{"compound": "Fr₂KI₃", "space_group": "P3̄m1", "method": "HSEsol", "calculated band-gap energy [eV]": 4.38}
{"compound": "K₂AgOBr", "space_group": "P4/mmm", "method": "r²SCAN", "GH [GPa]": 18.52, "Young's modulus (Voigt–Reuss–Hill average) [GPa]": 46.85, "C11 [GPa]": 51.45, "C12 [GPa]": 11.12, "C13 [GPa]": 17.22}
{"compound": "Ga₆Se₅S", "space_group": "P3m1", "method": "HSE06+D3(BJ)", "mean atomic volume [Å3/atom]": 23.1}
{"compound": "HfAsBi", "space_group": "P4/nmm", "method": "r²SCAN", "unit-cell edge length a [Å]": 4.103, "lattice parameter c [Å]": 8.527, "volumetric mass density [g/cm^3]": 10.70, "mean NN distance [Å]": 2.748, "mean separation ⟨d⟩ between arsenic and its 5 closest neighbors [Å]": 2.899}
{"compound": "CaLaRh2", "space_group": "Fm-3m", "method": "SevenNet-0 (machine-learned potential)", "remark": "without LO-TO splitting", "highest-frequency Γ mode without LO–TO splitting [cm^-1]": 184}
{"compound": "MgZn₃Se₃Te", "space_group": "P3m1", "system": "-0.5% (112̄0) biaxial strain", "method": "DD-r2SCANH", "calculated band-gap energy [eV]": 1.96}
{"compound": "HfZrSe₃Te", "space_group": "P3m1", "system": "ε_[11̄00] = -1.5%, uniaxial", "method": "r2SCAN+D3(BJ)", "remark": "without LO-TO splitting", "highest-frequency Γ mode without LO–TO splitting [cm^-1]": 256}
{"compound": "Ca₄Pt₂FeNiN₂", "space_group": "I4/mmm", "system": "+0.8% (001) biaxial strain", "method": "r²SCAN", "ε⊥ (normal to the (001) plane) [%]": -0.259}
{"compound": "silica (SiO₂)", "space_group": "P2₁/c", "system": "+0.75% (100) biaxial strain", "method": "PBEsol", "static εr": 4.0, "measured": "unstrained SiO2 (amorphous, vitreous silica): static permittivity 4"}
{"compound": "BaCo₂C₂", "space_group": "I4/mmm", "method": "r²SCAN", "E_f [eV/atom]": -0.04}
{"compound": "wurtzite boron phosphide", "method": "LDA", "calculated minimum direct band gap [eV]": 2.728, "measured": "BP (F-43m): smallest direct gap 4.25 eV (film, photo- and electroreflectance)"}
{"compound": "TaRuCu₂", "space_group": "I4/mmm", "method": "PBEsol", "Debye characteristic temperature from elastic data [K]": 347.0}